DFT results

monoclinic AlNbO4 (C2/m) (at 300 K) was studied in DFT-r2SCAN, where its lattice thermal conductivity κL equals 12 W/m·K, its phonon thermal conductivity of the isotopically pure crystal equals 12 W/m·K, its κ_lat (grain size 100 nm) equals 7.0 W/m·K, its lattice thermal diffusivity equals 4.9 mm²/s, its isochoric heat capacity per unit volume equals 2.47 MJ/(m³ K) and its heat-capacity-weighted mean anharmonic linewidth relative to frequency (%) equals 1.6. As measured, AlNbO4 (C2/m) has a thermal conductivity of 2 W/(m K) (polycrystal, 90.6% dense, 298 K, laser flash with DSC heat capacity).
Within DFT-r2SCAN, CdGaAsS (R3m) (temperature: 300 K) is found to have a lattice thermal conductivity along the a axis of 15 W/m·K, a lattice thermal conductivity κl in the b direction of 15 W/m·K and a κph ∥ c of 12 W/m·K.